Q: What does MACE-MPA-0 (machine-learned potential) give for neutral Pt_{Nb} in Nb2 Ni1 Pt1 (P4/mmm) (32-atom supercell, referenced to the pure elements)?
A: The formation energy E_f is -0.2 eV.

Q: What does r2SCAN meta-GGA give for neutral Y_{Sc} in B1 Br5 Sc2 Y2 (C2/m) (30-atom supercell, referenced to the pure elements)?
A: The formation energy E_f is -0.2 eV.

Q: What does HSE06 hybrid DFT give for Mo_{Cu} in 3R-copper gallium oxide (x_Mo = 14.3%)?
A: The calculated largest energy gap near the Fermi level is 0.912 eV, the calculated energy gap between occupied and unoccupied states is 0.912 eV and the total magnetization of the cell is 5 Bohr magnetons.
Experiment gives undoped CuGaO2 (R-3m) a band gap of 2.55 eV (powder, optical absorption).

Q: What does r2SCAN meta-GGA give for In4AlP4As (I-4m2)?
A: The calculated band gap is 1.2 eV.

Task: estimate the GGA-PBEsol result for CaPdAgZn (R3m).
Answer: ΘD (elastic) 240.6 K

Task: estimate the DFT-LDA result for a (010) thin film of Ge1 In5 (~8 Å thick, outermost In replaced by Sn) (remark: doubtful).
Answer: work function 4.0 eV

Task: estimate the r2SCAN+rVV10 result for the (11-20) surface of CoRhF6 (R-3) (7.4 Å film).
Answer: largest single-site spin moment (m_max) 2.977 Bohr magnetons

Q: What does r2SCAN+D3(BJ) give for Hf1 Pd2 Pt1 (I4/mmm)?
A: The enthalpy of formation is -0.9 eV atom⁻¹.

Task: estimate the PET-OMat-S (machine-learned potential) result for neutral V_{Si} (site 3 of 7) in ordered Ge0.1875Si0.8125 (P1) (32-atom supercell, Si-rich conditions).
Answer: formation energy E_f 3.3 eV

Task: estimate the HISS result for Sc_{Sr} in cubic perovskite strontium ferrate(IV) (1/7 substitution).
Answer: total magnetization of the cell 29 Bohr magnetons and largest single-site spin moment (m_max) 3.766 Bohr magnetons

Q: What does EAM (force field) give for Co3 Ni3 Pd1 (I4mm)?
A: The minimum optical phonon frequency ω_min at the Γ point (imaginary modes negative) is 81.33 1/cm.

Task: estimate the r2SCAN+SOC result for Al1 Ba2 O6 Ru1 (Fm-3m) (remark: not the ground state).
Answer: net magnetization 0.3 μB/atom